aluminium monotelluride (No. 166), ε_biax = +0.75% in the (0001) plane by PET-OMat-S+D3(BJ) (machine-learned potential) -> energy relative to the unstrained structure 0.886 meV per atom, direction-averaged in-plane stress σ_ip (positive for tension) 0.612 GPa
Ca2FeWO6 (No. 225) by r2SCAN -> average DOS within approximately ±0.2 eV of the Fermi level 0.160 states/eV per atom, DOS spin polarization near E_F -100 %, largest local magnetic moment (spin contribution) 3.775 μB
Cs2SiCl4Br2 (No. 139) by PET-MAD-S 1.6 (machine-learned potential) -> ΔE_f -1.71 eV atom⁻¹
KLiMg2As2 (P4mm) by HSE06 -> computed band gap E_g 1.83 eV
MgHf2N (No. 12) by OFR2 -> average DOS within approximately ±0.4 eV of the Fermi level 0.517 states/eV per atom
FrAg4Br5 (Immm) by r2SCAN -> ΔE_f -0.75 eV atom⁻¹
La5YAu4In2 (No. 107) by r²SCAN+SOC -> V/N 27.4 A^3/atom
Cd6HfO8 (Fm-3m) by HSE06 (remark: without LO-TO splitting) -> highest Γ-point phonon frequency 610 1/cm
Be4TeS3 (No. 6) by r²SCAN+rVV10 -> lowest ω_opt(Γ) (< 0 if imaginary) 102.5 1/cm
In5NP4 (No. 160) by r2SCAN -> ΔE_f -0.20 eV atom⁻¹
Al2Ni3In (No. 166) by PBEsol -> bulk modulus B 141 GPa
Ca2WS5 (No. 5) by LDA -> computed E_g^dir 0.854 eV
MgScPt (I4mm), on the lattice of MgScNi by LDA -> average DOS within approximately ±0.2 eV of the Fermi level 0.625 states/eV per atom, ⟨v_F⟩ 4.398 10⁵ m/s
TaVCu6Zn4 (No. 139) by MACE-MPA-0 (machine-learned potential) -> Voigt–Reuss–Hill shear modulus 41.39 GPa, VRH-averaged elastic modulus E 111.3 GPa, highest Γ-point phonon frequency of the simulation cell 208.5 1/cm, ΔE_mix vs. P4/mmm TaCu3Zn2 and P4/mmm VCu3Zn2 -2.852 meV per atom, isotropic Poisson ratio (VRH) 0.345, polycrystalline longitudinal sound velocity 4.377 km s⁻¹
MgCdZnO3 (No. 156), under biaxial strain of -1.5% in the (0001) plane, other dimensions fixed by PBEsol+U -> energy relative to the unstrained structure 6.317 meV per atom, direction-averaged in-plane stress σ_ip (positive for tension) -4.035 GPa
BaMgPd2Al2 (No. 164) by PET-MAD-S 1.6 (machine-learned potential) -> bulk modulus B 59 GPa
MnAl5 (No. 189), ε_biax = +1.5% in the (0001) plane by SCAN (remark: doubtful) -> energy relative to the unstrained structure 5.766 meV per atom
GaAlN2 (No. 59), shear strain of +3% between the [010] and [001] directions by PBEsol (remark: without LO-TO splitting) -> highest Γ-point phonon frequency 674 1/cm
Ca2RhSi (Amm2) by OFR2 -> V/N 23.6 A^3/atom
Cu2CoGeSe4 (No. 121), in the Cu2CoSnSe4 lattice by HSE06 -> largest local magnetic moment (spin contribution) 2.471 μB
SrAg5 (P6/mmm), on the lattice of SrMg5 by LDA (remark: without LO-TO splitting) -> highest Γ-point phonon frequency 114 1/cm
CaBi2S2O2 (No. 8) by r2SCAN -> hole effective mass (harmonic mean over directions) 1.219 m₀, highest Γ-point phonon frequency of the simulation cell 470.4 1/cm
VSnO2 (R-3m) by LDA+U -> V/N 13.3 A^3/atom
Cd3TeS2 (No. 5) by PET-OMat-S (machine-learned potential) (remark: without LO-TO splitting) -> highest Γ-point phonon frequency 280 1/cm
Pd2CoNi (C2/m) by r2SCAN (remark: without LO-TO splitting) -> highest Γ-point phonon frequency 254 1/cm
LaTiPt2Zn (I-4m2) by SevenNet-l3i5 (machine-learned potential) -> C44 16.69 GPa, isotropic Poisson ratio (VRH) 0.424, polycrystalline longitudinal sound velocity 3.505 km s⁻¹, aggregate shear-wave velocity V_S 1.271 km s⁻¹, Debye temperature from elastic wave velocities 158.3 K
LaScInN3 (No. 44), in the YScInN3 lattice by mBEEF -> computed E_g^dir 1.216 eV
Tl2Ga3P3S3 (No. 6) by optB88-vdW -> V/N 24.4 A^3/atom
SrHg2Mg2 (No. 139) by MACE-MPA-0 (machine-learned potential) -> lowest ω_opt(Γ) (< 0 if imaginary) 48.24 1/cm
Pb3GeSn2 (No. 156) by r2SCAN (remark: without LO-TO splitting) -> highest Γ-point phonon frequency 193 1/cm
Ag (Fm-3m), -1.5% biaxial strain in the (111) plane by SCC-DFTB (tight binding) -> V/N 19.0 A^3/atom; vs experimental value: unstrained Ag (Fm-3m): volume = 17.06 Å³/atom (diffraction)
In3AlAs4 (R3m) by PBEsol -> lowest ω_opt(Γ) (< 0 if imaginary) 35.62 1/cm, mean κ_lat (T = 300 K) 15.31 W/m·K, phonon thermal conductivity perpendicular to the c-axis at 300 K 17.40 W/m·K, mean κ_lat of the monoisotopic crystal at T = 300 K 15.33 W/m·K